| formula | space group | case | theory | remark | result | measured |
|---|---|---|---|---|---|---|
| Pt5Al | P4/mmm | (110) surface, 7.9 Å film | HSE06 | - | computed bandgap energy 0.00 eV | - |
| kagome-staircase Ni3V2O8 | - | - | r2SCAN+rVV10 | - | enthalpy of formation -2.01 eV/atom | - |
| tetragonal MnAgZn | P4/nmm | (100)-oriented surface, 4.2 Å thick | PBEsol | doubtful: the cell's symmetry or starting geometry may have kept it from a lower structure | magnetic moment 0.14 μB per atom | - |
| tetragonal Pd5Cu4 | I4/mmm | (101)-oriented surface, 13.4 Å thick | WC | - | DOS within ~0.2 eV of EF 0.905 states/eV per atom | - |
| In4ClI3 | Cmmm | neutral In vacancy (next to 2 Cl and 4 I), 32-atom cell | HSE06 | doubtful: the cell's symmetry or starting geometry may have kept it from a lower structure | computed largest gap near EF 1.714 eV; computed energy gap between occupied and unoccupied states 0.000 eV | - |
| cubic Sr2TaRuO6 | Fm-3m | point defect Nb_Ta, substitution level 1/4 | PBEsol+DMFT | - | largest screened d-shell local moment in the paramagnetic phase 0.857 μ_B; largest unscreened (instantaneous) d-shell local moment 1.383 μ_B | - |
| trigonal MgCd2Te3 | P3m1 | point defect Bi_Te (site 3 of 6), substitution level 1/18 | HSE06 | doubtful | total spin moment ms of the cell 0.000 μ_B; maximum site-projected spin moment 0.000 μ_B | - |
| orthorhombic Co5GaB2 | Immm | - | PBEsol | - | bulk modulus K 239 GPa | - |
| YSc3Ni4 | R-3m | (10-10) surface, 5.1 Å film | PBEsol | - | surface energy per unit area 1.54 J/m² | - |
| tetragonal Y2ScCu3 | P4/mmm | (101)-oriented surface, 6.4 Å thick | HSE06 | - | computed bandgap energy 0.00 eV | - |
| wurtzite-derived ZnTiN2 | - | (010)-oriented surface, 6.5 Å thick | LDA | - | electron affinity (EA) 2.99 eV | - |
| orthorhombic Rb2Sr4Bi2O9F | Pmmm | intermediate pair configuration | PBEsol | doubtful: the cell's symmetry or starting geometry may have kept it from a lower structure | energy of the pair relative to the two isolated defects 0.386 eV | - |
| cubic V4SbSe8 | F-43m | (001)-oriented surface, 15.3 Å thick | r2SCAN | - | E_vac − EF 5.18 eV | - |
| rhombohedral Ca2AgO6At | R3 | neutral point defect V_Ag, 40-atom supercell | r2SCAN | doubtful | total spin moment ms of the cell 0.333 μ_B; maximum site-projected spin moment 0.056 μ_B | - |
| monoclinic Cd4HgZnTe6 | Cm | neutral point defect Zn_Te (site 5 of 6), 36-atom supercell | HSEsol | doubtful: the step to a band edge, which was taken from another method's bands, may not hold here | computed largest gap near EF 0.961 eV; computed energy gap between occupied and unoccupied states 0.961 eV | - |
| monoclinic ordered Cd0.25Zn0.75S0.5Se0.5 | Cm | (010)-oriented surface, 7.9 Å thick | r2SCAN | - | surface energy per unit area 0.43 J/m² | - |
| hexagonal Fe3Pt | P63/mmc | (10-10)-oriented surface, 11.2 Å thick | PBEsol | - | surface energy per unit area 2.28 J/m² | - |
| tetragonal FeCo3Ga2 | P4/mmm | (110)-oriented surface, 8.0 Å thick | SCAN+rVV10 | doubtful: it includes the strain energy of another functional's geometry | surface energy per unit area 2.24 J/m² | - |
| tetragonal Mg5Zr4 | I4/mmm | - | EAM (force field) | - | Voigt–Reuss–Hill shear modulus 27.81 GPa; polycrystalline Young's modulus (Hill) 74.82 GPa; elastic constant C11 118.8 GPa; elastic constant C12 40.92 GPa; elastic constant C13 78.04 GPa; elastic constant C33 100.8 GPa | - |
| Th3N4 | R-3m | P substituting for N (3-fold site), 25% P | DSH | - | computed largest gap near EF 2.135 eV; computed energy gap between occupied and unoccupied states 2.135 eV | undoped Th3N4 (R-3m): band gap = 1.7 eV |
| LiInSi2O6 clinopyroxene | - | point defect Ga_Si, substitution level 1/8 | HSE06 | - | computed largest gap near EF 4.216 eV; computed energy gap between occupied and unoccupied states 0.940 eV; total spin moment ms of the cell 1 μ_B; maximum site-projected spin moment 0.676 μ_B | - |
| tetragonal LaAuAgGe2 | I-4m2 | (100)-oriented surface, 4.4 Å thick | HISS | - | computed bandgap energy 0.00 eV | - |
| Mn3B2O6 | Pnnm | - | r2SCAN+rVV10 | not the ground state | maximum site-projected spin moment 4.397 μ_B | - |
| monoclinic C6NH6Br3 | P21/m | neutral point defect V_H (site 3 of 5), 32-atom supercell | r2SCAN+D3(BJ) | - | total spin moment ms of the cell 1 μ_B; maximum site-projected spin moment 0.508 μ_B | - |
| monoclinic PtSeTe | C2/m | neutral point defect V_Se, 36-atom simulation cell, with respect to the elemental phases | r2SCAN | doubtful: it includes the strain energy of another functional's geometry | energy of formation 1.74 eV | - |
| SrPbBaBN3 | I4/mmm | - | r2SCAN | doubtful: the cell and its end members may not have kept one structure | mixing enthalpy with respect to P4/mmm Sr2BaBN3 and P4/mmm Pb2BaBN3 -32.31 meV per atom | - |
| monoclinic Cu2HfSe2Te | C2/m | (110)-oriented surface, 3.8 Å thick | PBEsol | - | ionization energy 5.41 eV | - |
| Ag3Ga2Al6 | R-3m | neutral Al vacancy (next to 9 Al and 3 Ga), 44-atom cell | MS-PBEl | - | DOS within ~0.4 eV of EF 0.337 states/eV per atom | - |
| Ni2GeSi | Pmc21 | - | MACE-MPA-0 (machine-learned potential) | - | V/N 12.9 Å³/atom | - |
| orthorhombic Ba3Ag3Al2CdGe6 | F222 | - | PET-OMAD-S (machine-learned potential) | - | enthalpy of formation -0.40 eV/atom | - |
| trigonal Pb2CdSe3 | P-3m1 | neutral point defect V_Se (next to 6 Pb), 24-atom supercell | r2SCAN+rVV10 | - | computed largest gap near EF 0.423 eV; computed energy gap between occupied and unoccupied states 0.423 eV | - |
| chalcopyrite CdGeP2 | - | point defect Br_P, substitution level 1/16 | HSE06 | - | lattice parameter a 5.766 angstrom; lattice parameter c 11.09 angstrom; mean dopant–neighbour distance over the 4 closest atoms 2.815 angstrom; atomic volume change ΔΩ/Ω0 2.316 % | - |